{"compound": "t-HfO2", "method": "optB88-vdW", "mean atomic volume [Å3/atom]": 11.1, "experiment": "HfO2 (P21/c): volume = 11.53 Å³/atom (diffraction)"}
{"compound": "orthorhombic Al3P2As", "space_group": "C222, orthorhombic", "system": "+0.8% biaxial strain in the (001) plane", "method": "PET-OMat-S (machine-learned potential)", "mean atomic volume [Å3/atom]": 21.9}
{"compound": "hexagonal Ge2Sb2Te5", "space_group": "P-3m1", "method": "rev-vdW-DF2", "mean atomic volume [Å3/atom]": 30.1}
{"compound": "tetragonal BiOBr", "space_group": "P4/nmm", "method": "rev-vdW-DF2", "mean atomic volume [Å3/atom]": 21.2, "experiment": "volume = 20.64 Å³/atom (diffraction)"}
{"compound": "orthorhombic Ca2Zn3O5", "space_group": "Immm, orthorhombic", "system": "at 8 GPa", "method": "DFT (PBEsol)", "mean atomic volume [Å3/atom]": 11.1}
{"compound": "tetragonal La2RuAlO6", "space_group": "P4/mmm, tetragonal", "method": "PET-OMat-S (machine-learned potential)", "mean atomic volume [Å3/atom]": 11.8}
{"compound": "hexagonal MoAl5", "space_group": "P6_322, hexagonal", "method": "DFT (PBE)", "mean atomic volume [Å3/atom]": 15.5, "experiment": "volume = 15.43 Å³/atom (diffraction)"}
{"compound": "tetragonal PdO", "method": "DFT (PBE)", "mean atomic volume [Å3/atom]": 13.0, "experiment": "volume = 12.23 Å³/atom (diffraction)"}